## Ti2TaNbO8 (space group C222)
GGA-PBE results
theoretical VBM–CBM gap: 0.0 eV

## beta-GaSe (space group P6_3/mmc), 2D sheet, 2L
PBE+D3(BJ) results
theoretical VBM–CBM gap: 1.5 eV
measured: GaSe (P63/mmc): band gap 3.5 eV (film, doped, 1 layer, 77 K, scanning tunnelling spectroscopy)

## (10-10)-oriented w-BN surface (space group P6_3mc), d_slab = 6.6 Å
HSEsol results
theoretical VBM–CBM gap: 5.6 eV
measured: bulk BN (hexagonal, P63/mmc): band gap 6.4 eV (approximate)

## SnPt3S2Se6 (space group P2/m)
PBE+D3(BJ) results
theoretical VBM–CBM gap: 0.0 eV